Computed values

Within PBEsol, Ga5PtZr [P4/mmm, #123] is found to have an energy of formation of -0.5 eV/atom. Within MACE-MPA-0 (machine-learned potential), Pd2Ni2GeSi [P4mm] is found to have a bulk modulus of 153 GPa. Within PBEsol, Mo2Ge [I4/mmm, #139] is found to have a phonon-limited resistivity at 300 K of 35 μΩ cm. GaBNAs [Amm2, #38] was studied in r2SCAN+rVV10, where its energy of formation equals -0.4 eV/atom. Within PBEsol, Ge3Sn3C2 [Cm] is found to have a volume of 20 Å³/atom. HgCd4Te5 [R3m, #160] was studied in HSE06, where its calculated smallest direct gap equals 0.984 eV. Experimentally, HgCd4Te5 (alloy, F-43m) has a band gap of 1.05 eV (300 K, optical transmission). SnRh2V [I4/mmm, #139] was studied in HSE06, where its density of states within about 0.4 eV of the Fermi level equals 0.247 states/eV per atom, its spin polarisation near the Fermi level equals 13.30 % and its largest spin moment on one atom equals 2.090 μB. tungsten thiotetrachloride (WSCl4) [P-1, #2] (at 1.5 GPa) was studied in HSE06+D3(BJ), where its lowest optical phonon at the zone centre (negative if imaginary) equals 55.58 cm⁻¹. zinc hexafluorotitanate (ZnTiF6) [C2/m, #12] was studied in PBEsol (remark: without LO-TO splitting), where its top optical phonon equals 659 cm-1. Within MACE-MPA-0 (machine-learned potential), velikite (SnHgCu2S4) (-1.6% uniaxial strain along [100]) is found to have an energy relative to the unstrained cell of 0.535 meV/atom and a uniaxial stress, positive in tension of -0.474 GPa. Within HISS, WTa2O8 [Cm, #8] is found to have a volume of 14 Å³/atom. Within SevenNet-0 (machine-learned potential), Bi2CaS4 [C2/m, #12] is found to have a bulk modulus of 21 GPa.